{"formula": "Ir4ScTi2V2Y", "sg": "C222", "xc": "r2SCAN+SOC", "density of states within about 0.2 eV of the Fermi energy [states/eV per atom]": 0.706}
{"formula": "C18H22Al2O4Se2", "sg": "P-1", "case": "P = 3 GPa", "observed": "C18H22Al2O4Se2 (P-1) at ambient pressure: volume = 11.39 Å³/atom (163 K, diffraction)", "xc": "PET-OMat-S+D3(BJ) (machine-learned potential)", "V/N [Å^3/atom]": 9}
{"formula": "Cl6MgSn", "sg": "R-3", "xc": "HSE06", "formation energy from the elements [eV per atom]": -1.3}
{"formula": "AlCu2Ti", "sg": "P4/mmm", "xc": "r2SCAN+SOC", "net spin moment [Bohr magnetons per atom]": 0.2}
{"formula": "AsNa6PS8", "sg": "Pm", "case": "under uniaxial strain of -2% in the [001] direction", "xc": "SG4", "V/N [Å^3/atom]": 26}
{"formula": "Cu4MgSn", "sg": "C2/m", "xc": "BEEF-vdW", "remark": "doubtful: it includes the strain energy of another functional's geometry", "formation energy from the elements [eV per atom]": 0.0}
{"formula": "Cd3Zn3S2Te4", "sg": "Pm", "xc": "r2SCAN", "m_e* [mₑ]": 0.13}
{"formula": "IrPt2Sc4Zn", "sg": "R-3m", "xc": "HSE06", "formation energy from the elements [eV per atom]": -1.1}
{"formula": "Al3Cu2IrSc3", "sg": "P-62m", "xc": "AM05", "formation energy from the elements [eV per atom]": -0.6}
{"formula": "TiMo3Se2Te6", "sg": "P3m1", "xc": "HSE06", "density of states within about 0.4 eV of the Fermi energy [states/eV per atom]": 0.118}
{"formula": "Al4Cu3Pt", "sg": "Im-3m", "xc": "EAM (force field)", "V/N [Å^3/atom]": 14}
{"formula": "TaNbO4", "sg": "Pmn21", "case": "at 10 GPa", "xc": "r2SCAN", "largest Ta–ligand distance in the first coordination shell [angstrom]": 2.039, "relative volume change [%]": -3.650}
{"formula": "Pb4STe3", "sg": "R-3m", "xc": "r2SCAN", "m_e* [mₑ]": 0.64}
{"formula": "Al6MoO12", "sg": "R-3", "xc": "r2SCAN", "remark": "doubtful", "m_e* [mₑ]": 6.66}
{"formula": "Mg3O4Zn", "sg": "Pmmm", "case": "under biaxial strain of +2% in the (100) plane, other dimensions fixed", "xc": "LDA", "energy relative to the unstrained structure [meV per atom]": 9.577, "avg. in-plane stress (+ = tension) [GPa]": 7.904}
{"formula": "Al3GaInSb5", "sg": "Cm", "xc": "r2SCAN", "calculated minimum vertical band gap [eV]": 1.059}
{"formula": "CrRu2MgZn", "sg": "Pmmn", "xc": "PET-OMat-S (machine-learned potential)", "lowest zone-center optical phonon frequency (negative if imaginary) [cm^-1]": 53.55}
{"formula": "As3S2Te2", "sg": "C2/m", "xc": "PET-MAD-S 1.6 (machine-learned potential)", "formation energy from the elements [eV per atom]": 0.1}
{"formula": "BaVMnP2", "sg": "I-4m2", "xc": "PBEsol", "remark": "doubtful", "density of states within about 0.2 eV of the Fermi energy [states/eV per atom]": 0.606, "degree of spin polarisation around E_F [%]": -31.96, "largest single-site spin moment (m_max) [Bohr magnetons]": 2.061}
{"formula": "GeNY3", "sg": "Pm-3m", "xc": "LDA", "remark": "doubtful: it includes the strain energy of another functional's geometry", "formation energy from the elements [eV per atom]": -1.2}
{"formula": "AlCoLiNb", "sg": "F-43m", "xc": "HSE06", "lattice parameter a [angstrom]": 5.881, "D_calc [g/cm^3]": 6.068, "average nearest-neighbour interatomic distance [angstrom]": 2.546, "shortest Co–neighbor distance in the first coordination shell [angstrom]": 2.546, "largest Co–ligand distance in the first coordination shell [angstrom]": 2.546}
{"formula": "B2Ta3", "sg": "P4/mbm", "case": "(110) plane strained biaxially by -3%", "xc": "MACE-MPA-0 (machine-learned potential)", "V/N [Å^3/atom]": 12}
{"formula": "TiPtAl2", "sg": "P4/mmm", "xc": "PET-OMat-S (machine-learned potential)", "lowest zone-center optical phonon frequency (negative if imaginary) [cm^-1]": 117.6}
{"formula": "Al5As2N3", "sg": "C2", "xc": "r2SCAN", "D_calc [g/cm^3]": 3.792, "average nearest-neighbour interatomic distance [angstrom]": 2.021, "lattice parameter a [angstrom]": 10.71, "unit-cell edge length b [angstrom]": 4.868, "length of lattice vector c [angstrom]": 7.647, "conventional-cell β [deg]": 134.1}
{"formula": "Al2GaInSb4", "sg": "P222", "case": "shear strain of +2.25% between the [010] and [100] directions", "xc": "r2SCAN-L", "density of states within about 0.2 eV of the Fermi energy [states/eV per atom]": 0.369}
{"formula": "Br6K2LiSc", "sg": "I4/m", "case": "(001) plane strained biaxially by -0.75%", "xc": "r2SCAN+rVV10", "calculated minimum vertical band gap [eV]": 3.608}
{"formula": "Se4Te2Ti2Zr", "sg": "P-3m1", "case": "cell parameters taken from Hf2ZrSe4Te2", "xc": "LDA", "density of states within about 0.2 eV of the Fermi energy [states/eV per atom]": 0.359}
{"formula": "Br3RbTi", "sg": "P63/mmc", "case": "(11-20) plane strained biaxially by -0.8%", "observed": "unstrained Br3RbTi (P63/mmc): a = 7.527, c = 6.316 Å (experimental cell quoted from ICSD 154257)", "xc": "PBEsol", "lattice parameter a [angstrom]": 7.529, "length of lattice vector c [angstrom]": 5.730, "D_calc [g/cm^3]": 4.374, "average nearest-neighbour interatomic distance [angstrom]": 2.817, "shortest Rb–neighbor distance in the first coordination shell [angstrom]": 3.575, "largest Rb–ligand distance in the first coordination shell [angstrom]": 3.805}
{"formula": "CGe2", "sg": "C2221", "xc": "PBEsol", "Debye temperature from elastic constants [K]": 498.3}
{"formula": "TaFe4Au", "sg": "F-43m", "xc": "HSE06", "remark": "doubtful", "aggregate compressional wave velocity V_P [km/s]": 4.692, "v_t (polycrystal) [km/s]": 2.452, "Debye temperature from elastic constants [K]": 339.0}
{"formula": "RhZn13", "sg": "C2/m", "xc": "HSE06", "V/N [Å^3/atom]": 15}
{"formula": "Cl2FSn", "sg": "I4/mmm", "case": "P = 4 GPa", "xc": "PBEsol+D3(BJ)", "calculated VBM–CBM gap [eV]": 0.2}